Computed values

tetragonal Hf1 O6 Sn1 Sr2 (space group No. 123), at 6 GPa
functional: DFT-PBEsol
bulk modulus K: 194 GPa

ceria (cerium dioxide), +3% uniaxial strain along [111]
functional: PET-OMat-S (machine-learned potential)
energy difference ΔE with respect to the unstrained lattice: 4.724 meV/atom
σ$_{uniaxial}$ (tensile > 0): 3.630 GPa

monoclinic S4 Sn1 V1 (space group No. 10), +0.8% uniaxial strain along [001]
functional: PBE+D3(BJ)
net spin moment: 0.12 μB/atom

hexagonal Mo1 S1 Se1 (space group No. 187)
functional: PET-OMAD-S+D3(BJ) (machine-learned potential)
remark: without LO-TO splitting
maximum zone-center phonon frequency (no LO-TO splitting): 452 cm-1
measured: Mo1 S1 Se1 (Janus 2H-type monolayer, P3m1): highest zone-centre phonon = 441 cm⁻¹ (monolayer, 298 K, Raman)

Sb2 Sn1 Te4, 2D sheet, +1.5% uniaxial strain in its plane, at right angles to a shortest lattice vector
functional: PBE0@PBE
electron affinity χ: 3.94 eV

trigonal Cd2 Se2 Sn1 Te1 (space group No. 156), at 4.5 GPa
functional: DFT-PBEsol
lattice parameter a: 4.068 Å
c lattice constant: 9.855 Å
calculated density: 7.397 g/cm^3
average nearest-neighbor distance: 2.827 Å
minimum distance from Se to its nearest neighbors: 2.780 Å
longest Se–X distance (X = first-shell neighbor): 2.892 Å

CsCl-type rubidium iodide, -2% biaxial strain in the (001) plane
functional: PET-MAD-S 1.6+D3(BJ) (machine-learned potential)
remark: without LO-TO splitting
maximum zone-center phonon frequency (no LO-TO splitting): 76 cm-1
measured: RbI (Fm-3m): highest zone-centre phonon = 76 cm⁻¹ (film, far-infrared transmission)

orthorhombic Hf1 O8 Ti1 Zr2 (space group No. 65)
functional: SevenNet-l3i5 (machine-learned potential)
formation energy per atom: -3.26 eV atom⁻¹

orthorhombic Pb1 S1 Sn1 Te1 (space group No. 59), +2.4% uniaxial strain along [001], other dimensions held
functional: DFT-PBE
σ$_{uniaxial}$ (tensile > 0): 1.377 GPa

monoclinic Hf1 S4 Ti1 (space group No. 11)
functional: DFT-PBEsol
electron effective mass: 0.38 m₀

AgCo (space group R-3m)
functional: MACE-MPA-0 (machine-learned potential)
average volume per atom: 14.6 Å³/atom

SrYZnTaO6 (space group F-43m)
functional: DFT-r2SCAN
electron effective mass: 0.90 m₀

monoclinic Lu1 O8 Sc1 Ta2 (space group No. 3)
functional: SCAN
remark: doubtful
hole effective mass (harmonic mean over directions): 2.748 m₀

orthorhombic Ge3 Pd3 Ta1 Ti2 (space group No. 38), +1.5% biaxial strain in the (100) plane
functional: DFT-PBE
average volume per atom: 16.1 Å³/atom

orthorhombic Cr3 Mo1 (space group No. 65), +3% uniaxial strain along [010]
functional: DFT-PBEsol
longest Cr–X distance (X = first-shell neighbor): 3.014 Å
strain averaged over the two transverse directions: -0.863 %

MgCdSn2O6 (space group R3), +1% biaxial strain in the (0001) plane
functional: SevenNet-0+D3(BJ) (machine-learned potential)
average volume per atom: 12.4 Å³/atom